First-principles data

Crystal, Space group, System, Theory, Remark, Result, observed
CaK2I3Br, "Cm, No. 8", -, optB86b-vdW, doubtful: it includes the strain energy of another functional's geometry, alloy formation enthalpy from the C2/m parent compounds K2CaBr4 and K2CaI4 -5.421 meV/atom, -
barium aluminum niobate, "Fm-3m, No. 225", -, MACE-MPA-0 (machine-learned potential), -, bulk elastic modulus 159 GPa, -
In4As2PSb, I-4, -, DFT-PBEsol, -, lowest optical phonon frequency at Γ (imaginary shown as negative) 47.26 cm-1, -
InKS2, "I-4m2, No. 119", -, DFT (LDA), -, calculated lowest direct band-gap energy E_dir 1.692 eV, -
Ru2CaP2, "I4/mmm, No. 139", -, DFT-PBEsol, -, elastic tensor component C33 142.3 GPa; elastic tensor component C44 76.81 GPa; Γ-point frequency of the computational cell's topmost phonon branch 419.2 cm-1; Poisson's ratio (Hill) 0.206; longitudinal wave velocity of the polycrystalline aggregate 6.195 km s⁻¹; polycrystalline shear wave velocity 3.770 km s⁻¹, -
CuRuP, "F-43m, No. 216", -, DFT-PBEsol, -, bulk elastic modulus 214 GPa, -
In4B3Sb3As4, R3m, -, DFT-PBEsol, without LO-TO splitting, highest optical phonon frequency at Γ 613 cm-1, -
Pt3Hf5, "P-4m2, No. 115", "+3% strain along the [001] axis, no transverse cell relaxation", MS2, -, D(E) averaged from about 0.2 eV below to about 0.2 eV above EF 0.742 states/eV per atom, -
SrCa4O5, C2/m, +0.8% biaxial strain in the (001) plane, DFT-HSE06, -, calculated Eg 5.12 eV, -
ordered In0.8Al0.2P, "R3m, No. 160", at the lattice parameters of In4AlAs5, DFT-HSE06, -, calculated Eg 1.09 eV, "In0.8Al0.2P (P63mc): band gap 1.8 eV (nanostructure, 300 K, broad cathodoluminescence peak assigned to the shell)"
Ni2TiAs2, "P-3m1, No. 164", -, r²SCAN+rVV10, -, heat of formation -0.56 eV/atom, -
hcp titanium, -, [11-20]–[1-100] shear strain: +4.5%, WC, -, calculated Eg 0.00 eV, "unstrained Ti (P63/mmc): band gap 0 eV (a metal, no gap)"
AuCaAs, "P-6m2, No. 187", -, MN12-SX, -, D(E) averaged from about 0.2 eV below to about 0.2 eV above EF 0.168 states/eV per atom; average band velocity magnitude at EF 4.960 10⁵ m/s, -
ordered PbS0.25Se0.5Te0.25, "R3m, No. 160", at p = 6 GPa, SevenNet-0 (machine-learned potential), -, volume 27.4 Å3/atom, -
ordered CuIn0.5Al0.5S0.5Se1.5, "P1, No. 1", -, DFT-PBEsol, -, heat of formation -0.54 eV/atom, -
Au3RhV4, "I4/mmm, No. 139", at the lattice parameters of Ta4RhAu3, DFT-PBEsol, -, lowest optical phonon frequency at Γ (imaginary shown as negative) -41.42 cm-1, -
Mg2CaSe3, "Immm, No. 71", at the lattice parameters of CaMg2S3, DFT-r2SCAN, -, mean distance to the closest neighbouring atom 2.624 Å; average of the 6 shortest interatomic distances from the Se site 2.692 Å, -
CuAgTi, "I4mm, No. 107", at the lattice parameters of ZrAgCu, DFT-r2SCAN, -, calculated Eg 0.00 eV, -
Al5GaPAs5, "P3m1, No. 156", -1.2% isotropic strain within the (0001) plane, PET-OMAD-S (machine-learned potential), -, strain energy 3.193 meV/atom; ⟨σ∥⟩ (tension positive) -1.927 GPa, -
LiNiYSi2, "I-4m2, No. 119", -, DFT (LDA), -, D(E) averaged from about 0.2 eV below to about 0.2 eV above EF 0.421 states/eV per atom, -
InZn2LiO4, "I-42m, No. 121", -, DFT-HSE06, -, heat of formation -1.62 eV/atom, -
Ag2Au3, "C2/m, No. 12", -2.4% isotropic strain within the (001) plane, DFT-PBEsol, doubtful, strain energy 7.759 meV/atom, -
Bi3Sc2Sb3S12, "R3, No. 146", -, DFT-r2SCAN, -, static dielectric constant ε0 29.4, -
Au3RbS2, "P-3m1, No. 164", -, DFT-PBEsol, doubtful: two programs disagree under PBEsol, me* 0.38 m_e, -